Computed values

formula & space group & method & bulk modulus [GPa] & expt. \\
\hline
TiNbTa$_{4}$C$_{6}$ & C2/m, no. 12 & PBEsol & 327 & - \\
Sr$_{2}$ZnCuAs$_{2}$ & P$\bar{6}$m2, no. 187 & PBEsol & 57 & - \\
NbAs & I41md & PBEsol & 178 & bulk modulus 179.6 GPa (tetragonal, powder, 300 K, high-pressure XRD) \\
VIrCo & P63/mmc & SG4 & 306 & - \\
HgSnSe$_{2}$ & P4/mmm, no. 123 & rVV10 & 52 & - \\
MgZrNi$_{2}$ & P4/mmm, no. 123 & SevenNet-l3i5 (machine-learned potential) & 92 & - \\
Hg3SSeTe & Cm & LDA & 55 & - \\
Zr$_{4}$AlC$_{2}$As & P$\bar{6}$m2, no. 187 & PET-OMAD-S (machine-learned potential) & 133 & - \\
Na2RhO2F & P-3m1 & PBEsol & 100 & - \\
Y$_{2}$Sc$_{2}$InN$_{5}$ & R3m, no. 160 & PBEsol & 186 & - \\
BaCuSn & P6$_{3}$/mmc, no. 194 & MACE-MPA-0 (machine-learned potential) & 35 & - \\
BaCaPH & P6$_{3}$mc, no. 186 & PBEsol & 36 & - \\
Mg$_{3}$CuAl$_{3}$Ge$_{2}$ & P$\bar{6}$2m, no. 189 & PET-MAD-S 1.6 (machine-learned potential) & 68 & - \\
SrMn$_{2}$C$_{2}$ & I4/mmm, no. 139 & MACE-MPA-0 (machine-learned potential) & 116 & - \\
NbB4 & Immm & PET-OMat-S (machine-learned potential) & 229 & - \\
TaSiSb & P4/nmm, no. 129 & MACE-MPA-0 (machine-learned potential) & 178 & - \\
trigonal Cd6SSeTe4 & P3m1, no. 156 & Stillinger-Weber (force field) & 47 & - \\
FrK$_{2}$I$_{2}$Br & Cm, no. 8 & PBEsol & 12 & - \\
SrPdIrGe$_{2}$ & I$\bar{4}$m2, no. 119 & PET-OMat-S (machine-learned potential) & 71 & - \\
SrTiPt$_{2}$Al & I$\bar{4}$m2, no. 119 & PET-MAD-S 1.6 (machine-learned potential) & 97 & - \\
FePtF6 & R-3 & PET-OMat-S (machine-learned potential) & 32 & - \\
Sr2CaSbBr3 & P4/mmm & PET-OMAD-S (machine-learned potential) & 29 & - \\
Ba$_{2}$Y$_{2}$Ag$_{2}$SeS$_{5}$ & Cm, no. 8 & PBEsol & 61 & - \\
Ta7Mo & Cmmm & PET-OMat-S (machine-learned potential) & 190 & - \\